First-principles data

RhRu<sub>3</sub> (space group P-6m2) | DFT-PBEsol | θ<sub>D</sub>^el 538.4 K
HfO2 (space group Pca21) | MACE-MPA-0 (machine-learned potential) | θ<sub>D</sub>^el 470.7 K [lab value: HfO2 (P21/c): Debye temperature = 484 K (polycrystal, from elastic constants, from sonic-resonance elastic moduli)]
ZrTe<sub>2</sub> (space group Pa-3) | r²SCAN+D3(BJ) | θ<sub>D</sub>^el 213.3 K
Al<sub>2</sub>CuRh (space group P4/mmm) | DFT-PBE | θ<sub>D</sub>^el 433.8 K
Be2RuPt (space group P4/mmm) | DFT-PBEsol | θ<sub>D</sub>^el 463.0 K
inverse spinel Ga<sub>2</sub>MgO<sub>4</sub> (space group Imma) | DFT-PBE | θ<sub>D</sub>^el 631.1 K
YSi<sub>2</sub>TaO<sub>8</sub> (space group I-4m2) | DFT (LDA) | θ<sub>D</sub>^el 633.8 K
Ga<sub>3</sub>InP<sub>3</sub>As (space group P3m1) | DFT-PBEsol | θ<sub>D</sub>^el 359.5 K
PtZnGe2 (space group P-3m1) | DFT-PBE | θ<sub>D</sub>^el 214.6 K
Ge-III | optB88-vdW | θ<sub>D</sub>^el 321.2 K [lab value: Ge (diamond type, Fd-3m): Debye temperature = 360 K]
HfGe<sub>4</sub>SiN<sub>8</sub> (space group R3m) | DFT-PBEsol | θ<sub>D</sub>^el 629.9 K
In<sub>3</sub>P<sub>2</sub>Sb (space group Imm2) | DFT-PBE (remark: doubtful) | θ<sub>D</sub>^el 246.9 K
face-centered cubic Co | DFT-PBEsol | θ<sub>D</sub>^el 540.0 K [lab value: Debye temperature = 410 K (cubic)]
AlIn<sub>4</sub>N<sub>4</sub>As (space group Imm2) | PET-OMat-S (machine-learned potential) | θ<sub>D</sub>^el 313.8 K
SnSiO4 (space group P-421m) | DFT-PBEsol | θ<sub>D</sub>^el 721.7 K
KRbH2 (space group P4/mmm) | DFT-PBEsol | θ<sub>D</sub>^el 256.1 K